MACE-MPA-0 (machine-learned potential) gives tetragonal GaHg2KSe4 (space group I-4, No. 82) a volume of 32 Å3/atom. PBEsol predicts that hexagonal Ba3InN3 (space group P6_3/m, No. 176) has a volume of 23 Å3/atom. PET-OMat-S (machine-learned potential) gives monoclinic CaS2Se3Sn4 (space group Cm, No. 8) a volume of 27 Å3/atom. HSE06 gives monoclinic BaNb2O8Ti (space group C2/m, No. 12) a volume of 17 Å3/atom. r²SCAN predicts that orthorhombic CuPtZr4 (space group Cmmm, No. 65) has a volume of 20 Å3/atom. r²SCAN predicts that CuSiSbS (space group R3m) has a volume of 22 Å3/atom. r2SCAN+D3(BJ) gives monoclinic AgBrCl (space group P2_1/m, No. 11) (+2% uniaxial strain parallel to [010]) a volume of 26 Å3/atom. LDA predicts that Rb2LiYF6 (space group Fm-3m) has a volume of 14 Å3/atom. r²SCAN predicts that tetragonal ordered LaHg0.75Zn0.25 (space group P4/mmm, No. 123) (under 8 GPa) has a volume of 26 Å3/atom. PBEsol predicts that trigonal ordered Mg0.5Hg0.5Te (space group P3m1, No. 156) has a volume of 34 Å3/atom. WC predicts that cubic perovskite CaFeO3 (space group Pm-3m) has a volume of 10 Å3/atom. mBEEF predicts that cubic GaNi3 (space group Pm-3m, No. 221) has a volume of 11 Å3/atom. HSE06 predicts that rhombohedral FeHf2Mn3 (space group R-3m, No. 166) (remark: doubtful) has a volume of 17 Å3/atom. LDA predicts that hexagonal Cu3Zn (space group P6_3/mmc, No. 194) has a volume of 11 Å3/atom. HSE06 predicts that rhombohedral Ag2Cl6PbSn (space group R3, No. 146) has a volume of 29 Å3/atom. vdW-DF-cx gives orthorhombic Au2CuNb3Zn6 (space group Cmmm, No. 65) a volume of 15 Å3/atom. HSE12s gives rhombohedral ordered Ge0.5Si2.5C (space group R3m, No. 160) a volume of 15 Å3/atom. Stillinger-Weber (force field) predicts that trigonal ordered Zn0.625Hg0.375S (space group P3m1, No. 156) has a volume of 22 Å3/atom. mBEEF gives A-type Y2O3 (space group P-3m1) (+1.6% biaxial strain in the (0001) plane) a volume of 14 Å3/atom. In experiments on unstrained Y2O3 (Ia-3), the volume is 15.07 Å³/atom (298 K, diffraction). HSE06 predicts that In2Al3Sb5 (space group R3m) has a volume of 32 Å3/atom. PBEsol predicts that LaMgPtGe2 (space group I-4m2) has a volume of 20 Å3/atom. r2SCAN+D4 predicts that rhombohedral BeCd4Se5 (space group R3m, No. 160) has a volume of 26 Å3/atom. r²SCAN predicts that tetragonal Cs2Na2SeTe (space group P4mm, No. 99) has a volume of 37 Å3/atom. MACE-MPA-0 (machine-learned potential) gives trigonal BaCaGe2Zn2 (space group P-3m1, No. 164) a volume of 25 Å3/atom.